Calculated properties

Compound & Symmetry & Case & Method & Remark & Result & experimental value \\
\hline
baddeleyite (ZrO$_2$) & - & substitutional gallium impurity at the zirconium site (GaZr), site fraction 1/8 & TM & doubtful: it includes the strain energy of another functional's geometry & substitutional energy 7.57 eV & - \\
TaRh$_2$Al & - & (110)-oriented slab, about 10 Å thick, with tin in place of the outermost aluminum & HISS & - & work function Φ 4.58 eV & - \\
TiS$_2$ & C2/m & ultrathin sheet, N = 3 layers & HSE06+D3(BJ) & doubtful: this k-mesh is coarse for a metal & electron affinity χ 5.65 eV & - \\
SrTiVO$_5$ & C2/c & substitutional rubidium impurity at the strontium site (Rb$_{Sr}$), site fraction 1/4 & AM05 & doubtful: it includes the strain energy of another functional's geometry & substitutional energy 2.25 eV & - \\
HgZn2Se2Te & P3m1 & (11-20) surface, 8.4 Å film & r2SCAN & - & E$_{vac}$ − E$_{VBM}$ 5.69 eV & - \\
Ni2Mo3O8 & P63mc & - & HISS & - & calculated max. energy gap near E$_F$ 3.500 eV; calculated energy gap between occupied and unoccupied states 3.500 eV; highest spin magnetic moment among all atomic sites 1.772 μ_B & band gap 1.7 eV (polar hexagonal A2Mo3O8 (kamiokite type), single crystal, optical transmittance), ordered moment 1.1 μB (hexagonal, polar honeycomb M2Mo3O8 type, single crystal, for Ni, 2 K, single-crystal neutron diffraction) \\
BN & F$\bar{4}$3m & - & PBEsol & - & absorption edge at α = 10 μm⁻¹ 8.794 eV; reflectance at 589 nm 13.55 %; n(589 nm) 2.165; k at 589 nm 0.000; n(193 nm) 2.461; k at 193 nm 0.000 & refractive index 2.1 (zincblende) \\
In$_4$Se$_3$S & P2/m & - & r2SCAN+D3(BJ) & - & V/N 28.9 Å3/atom & - \\
PdZn$_5$ (010) surface & Cmmm & film 5.8 angstroms in thickness & N12 & - & work function Φ 3.97 eV & - \\
macedonite (PbTiO$_3$) & - & substitutional gold impurity at the titanium site (AuTi), site fraction 1/8 & AK13 & - & net spin magnetization integrated over the cell 0.999 μ_B; highest spin magnetic moment among all atomic sites 0.595 μ_B & - \\
TaGe$_2$ & P3$_2$12 & - & optB86b-vdW & - & near-Fermi-level density of states (DOS, window half-width ≈ 0.4 eV) 0.323 states/eV per atom & - \\
Tl2PtCl4Br2 & #139 & - & HSE06 & - & calculated minimum vertical band gap 2.654 eV; hole effective mass m$_h$* harmonically averaged over directions 1.101 m_0 & - \\
Ca$_2$PdAl$_3$ (10$\bar{1}$0) surface & P6$_3$/mmc & film 9.7 angstroms in thickness & r2SCAN+SOC & doubtful: it includes the strain energy of another functional's geometry & surface energy 0.90 J m⁻² & - \\
Rb$_3$Mn$_2$Br$_7$ (100) surface & I4/mmm & film 7.9 angstroms in thickness & LDA & not the ground state & surface energy 0.28 J m⁻² & - \\
MgNb$_2$S$_4$ & Pnnm & - & HISS & - & calculated band gap 1.07 eV & - \\
Ba$_2$SnPbRh$_2$Ge$_4$ & Amm2 & - & PET-OMat-S (machine-learned potential) & - & compression modulus 67 GPa & - \\